| compound | symmetry | system | functional | remark | result | lab value |
|---|---|---|---|---|---|---|
| zinc-blende CdS | - | W incorporated on the Cd sublattice, 1-in-16 replacement | DFT (PBEsol) | doubtful: the moment doesn't fit the electron count, so bands are partly filled on this k-mesh | calculated largest eigenvalue gap in the neighborhood of the Fermi level 1.210 eV; calculated energy gap between occupied and unoccupied states 0.000 eV | undoped CdS (zincblende, F-43m): band gap = 2.4 eV (300 K, direct) |
| UCu2P2O10 | C2/m, No. 12 | N incorporated on the O sublattice (site 4 of 4), 1-in-20 replacement | hybrid DFT (HSE06) | doubtful | calculated largest eigenvalue gap in the neighborhood of the Fermi level 2.714 eV | - |
| In6AlP6Sb | R3m, No. 160 | neutral Sb-on-P antisite defect (site 6 of 6), 42-atom supercell | PBE0 | - | calculated largest eigenvalue gap in the neighborhood of the Fermi level 0.659 eV; calculated energy gap between occupied and unoccupied states 0.659 eV | - |
| Al2O3 | Cm, No. 8 | neutral O vacancy (2-fold site), 30-atom supercell | DD-RSH-CAM | - | calculated largest eigenvalue gap in the neighborhood of the Fermi level 6.862 eV; calculated energy gap between occupied and unoccupied states 6.862 eV | undoped Al2O3 (R-3c): band gap = 8.8 eV |